First-principles data

Crystal	Space group	Case	Theory	Remark	Total magnetic moment per atom [Bohr magnetons per atom]	experiment
VMnCoCu	Pmmm	-	DFT-r2SCAN	doubtful	0.48	-
rhombohedral Y<sub>6</sub>RuO<sub>12</sub>	R-3	-	DFT-r2SCAN	-	0.11	-
cubic VO<sub>2</sub>	Pa-3	using the SnO<sub>2</sub> cell parameters	TPSS	-	0.33	-
MnAl	Pm-3m	-0.75% uniaxial strain along [111]	DFT-PBEsol	-	0.93	-
monoclinic CsTiSe<sub>2</sub>	C2/c	(100) plane strained biaxially by -2%	LAK	-	0.25	-
TiV4	Fmmm	on the lattice of TiNb4	DFT-PBEsol	-	0.14	-
tetragonal Mn<sub>2</sub>Fe<sub>3</sub>Pt<sub>5</sub>	P4/mmm	-	WC	not the ground state	1.78	-
orthorhombic Co<sub>5</sub>Ga<sub>3</sub>	Cmmm	-	rMS-RPBEl	-	0.69	-
Mn2AlInN	P4/mmm	-	SCAN	-	1.48	-
tetragonal Sr<sub>2</sub>FeTaO<sub>6</sub>	P4/mmm	-	DFT-PBEsol	-	0.37	-
orthorhombic Hf<sub>2</sub>TiO<sub>5</sub>	Cmc2<sub>1</sub>	-	PBEsol+U	-	0.25	-
DyCuPb	P63mc	-	HSE12	doubtful: the cell isn't fully relaxed	1.56	-
monoclinic NiCr<sub>2</sub>S<sub>4</sub>	C2/m	-	DFT-r2SCAN	-	0.93	-
orthorhombic HfMnCoPt	Pmmm	using the VMnCoPt cell parameters	DFT (LDA)	-	0.38	-
hexagonal Fe<sub>3</sub>N	P-6m2	-	DFT-HSE06	-	1.71	Fe3N (P6322): saturation moment per atom = 1.5 μB (spontaneous magnetisation)
orthorhombic Hf<sub>4</sub>Fe<sub>4</sub>Cu<sub>2</sub>Rh<sub>2</sub>AlIn<sub>3</sub>	Fmm2	(001) plane strained biaxially by +0.5%	DFT-HSE06	-	0.33	-
hexagonal FeNiP	P-62m	-	BEEF-vdW	-	0.43	-
IrCr2SbO8	Cmmm	on the lattice of IrCr2BiO8	DFT-PBEsol	-	0.33	-
Fe2Ni9Pb	P4/mmm	-	PBEsol+SOC	-	0.85	-
trigonal PbMnWO<sub>6</sub>	P312	++−− spin pattern	vdW-DF2	-	0.00	-
rhombohedral CoNi	R-3m	at a pressure of 9 GPa	BLYP+SOC	-	1.09	Co0.5Ni0.5 (alloy, Fm-3m) at ambient pressure: saturation moment per atom = 1.14 μB
FeCo2Ga3	P4/mmm	-	DFT-HSE06	doubtful: the cell isn't fully relaxed	0.89	-
tetragonal Fe<sub>7</sub>Au<sub>9</sub>	I4/mmm	using the Fe<sub>7</sub>Pd<sub>9</sub> cell parameters	DFT-r2SCAN	-	0.23	-
cubic Ni<sub>7</sub>Ag	Fm-3m	using the Cu<sub>7</sub>Ag cell parameters	HSE12	doubtful: the run may have ended in a false, metastable or unconverged electronic or spin state	0.71	-